Simulation summary

MACE-MPA-0 (machine-learned potential) gives cubic WMnRuAl (space group F-43m) a volume of 13.7 Å³ per atom.
r²SCAN gives orthorhombic Ti5Ta (space group Cmmm) a density of states within about 0.2 eV of the Fermi level of 1.990 states/eV per atom.
HLE17 gives orthorhombic Al3PSb2 (space group Imm2) (+1.5% biaxial strain in the (001) plane) a computed smallest direct gap of 1.564 eV.
HSE predicts that Nb5Ni (space group P4/mmm) has a density of states within about 0.2 eV of the Fermi level of 0.877 states/eV per atom, a shear modulus (Hill average) of 27.71 GPa, a Young's modulus (Hill average) of 79.22 GPa, an elastic constant C11 of 243.5 GPa, an elastic constant C12 of 186.2 GPa and an elastic constant C13 of 140.4 GPa.
DFT-LDA predicts that CsK2InCl6 (space group R3) (+2% biaxial strain in the (0001) plane) has a computed band gap of 3.59 eV.
DFT-LDA gives tetragonal Fe2Co (space group I4/mmm) a magnetic moment of 2.30 μB per atom.
vdW-DF-cx gives rhombohedral Hg4ZnSeTe4 (space group R3m) a formation energy of -0.12 eV per atom.
HSE gives trigonal TiTa2Mo6 (space group P-31m) a volume of 15.9 Å³ per atom.
r2SCAN-L predicts that tetragonal ZrInSn2 (space group P4/mmm) has a computed band gap of 0.00 eV.
PET-OMat-S (machine-learned potential) gives HfAu4 (space group I4/m) (+1% uniaxial strain along [001]) an energy relative to the unstrained cell of 0.277 meV/atom and a uniaxial stress, positive in tension of 0.506 GPa.
Experiment gives Li2PtAl (F-43m) a volume of 13.47 Å³/atom (diffraction). PET-OMat-S (machine-learned potential) predicts that cubic Li2PtAl (space group F-43m) has a volume of 13.8 Å³ per atom.
HSE gives hexagonal ScHfN2 (space group P63/mmc) a density of states within about 0.2 eV of the Fermi level of 0.221 states/eV per atom.